1. ScAlN2 [P3m1, #156], under uniaxial strain of +1.2% in the [11-20] direction: PET-OMAD-S+D3(BJ) (machine-learned potential) atomic volume 12.0 Å³/atom
2. Mo2SSe3 [P-6m2], -1.5% biaxial strain in the (0001) plane: PBE+D3(BJ) atomic volume 18.6 Å³/atom
3. TlLiOS [P4/nmm, #129]: vdW-DF-cx atomic volume 16.4 Å³/atom
4. Ge3C [P3m1, #156]: MACE-MPA-0 (machine-learned potential) atomic volume 17.2 Å³/atom
5. MgHg3S2Se2 [Amm2, #38]: LDA atomic volume 24.8 Å³/atom
6. In3Ag5O4 [P2, #3]: GGA-PBE atomic volume 19.8 Å³/atom
7. La3ReO8 [Cmcm, #63]: GGA-PBEsol atomic volume 13.8 Å³/atom; vs measured: La3ReO8 (P21/m): volume = 13.90 Å³/atom (diffraction)
8. Si2GeO6 [C222, #21], under biaxial strain of -1.6% in the (001) plane: GGA-PBEsol atomic volume 14.5 Å³/atom
9. PbSrZr2O6 [P4/mmm, #123]: GGA-PBE atomic volume 14.6 Å³/atom
10. Ga5P2Bi3 [Imm2, #44], under biaxial strain of -4.5% in the (100) plane: GGA-PBE atomic volume 26.2 Å³/atom
11. Au4VO4 [I-42m, #121]: GGA-PBEsol atomic volume 14.9 Å³/atom
12. MnCoSb2As2 [Pm], at 16 GPa: LDA atomic volume 15.6 Å³/atom
13. HfWC2 [Fd-3m, #227]: PET-OMAD-S (machine-learned potential) atomic volume 11.1 Å³/atom
14. GaAl6P7 [R3m, #160], under uniaxial strain of +1% in the [1-100] direction: revPBE atomic volume 21.4 Å³/atom
15. SnGeBi2Te5 [Cm], +2.4% uniaxial strain along [100]: PET-MAD-S 1.6 (machine-learned potential) atomic volume 34.7 Å³/atom
16. MgPbZn2Te4 [P-4m2]: GGA-PBE atomic volume 35.0 Å³/atom
17. alpha-GeTe [R3m, #160]: r2SCAN+rVV10 atomic volume 27.3 Å³/atom; vs measured: GeTe (Fm-3m): volume = 26.81 Å³/atom (diffraction)
18. CuBiF4 [Cmmm], at 12 GPa: PET-OMat-S (machine-learned potential) atomic volume 13.9 Å³/atom
19. Mn3Co2Ni [P4/mmm, #123], under biaxial strain of +0.8% in the (001) plane: MEAM (force field) atomic volume 11.5 Å³/atom
20. CdI2-type ZrSe2: rVV10 atomic volume 26.0 Å³/atom
21. TaSnS4 [P-3m1, #164]: PBE+D3(BJ) atomic volume 20.3 Å³/atom
22. CsCl-type YZn: WC atomic volume 21.7 Å³/atom; vs measured: volume = 22.90 Å³/atom (diffraction)
23. Al2BAs3 [P3m1, #156]: PET-OMAD-S (machine-learned potential) atomic volume 19.8 Å³/atom
24. TaHfN2 [Imm2, #44]: GGA-PBE atomic volume 11.4 Å³/atom
25. W2Sn2S7Se [Pm, #6]: PBE+D3(BJ) atomic volume 20.7 Å³/atom
26. TaZrS3Te [P3m1, #156], at 0.5 gigapascals: r2SCAN+D3(BJ) atomic volume 22.7 Å³/atom
27. AlB2As3 [Fmm2, #42]: rev-vdW-DF2 atomic volume 21.9 Å³/atom
28. InAlSb2 [R3m]: PET-MAD-S 1.6 (machine-learned potential) atomic volume 32.1 Å³/atom
29. ZrRuN2 [R-3m, #166]: GGA-PBE atomic volume 10.7 Å³/atom
30. CoAuIn4 [R-3m, #166]: GGA-PBE atomic volume 22.3 Å³/atom
31. Nb4Cr2Zn7 [R-3m, #166]: GGA-PBE atomic volume 14.8 Å³/atom
32. Ta4C3 [R3m, #160]: GGA-PBE atomic volume 12.3 Å³/atom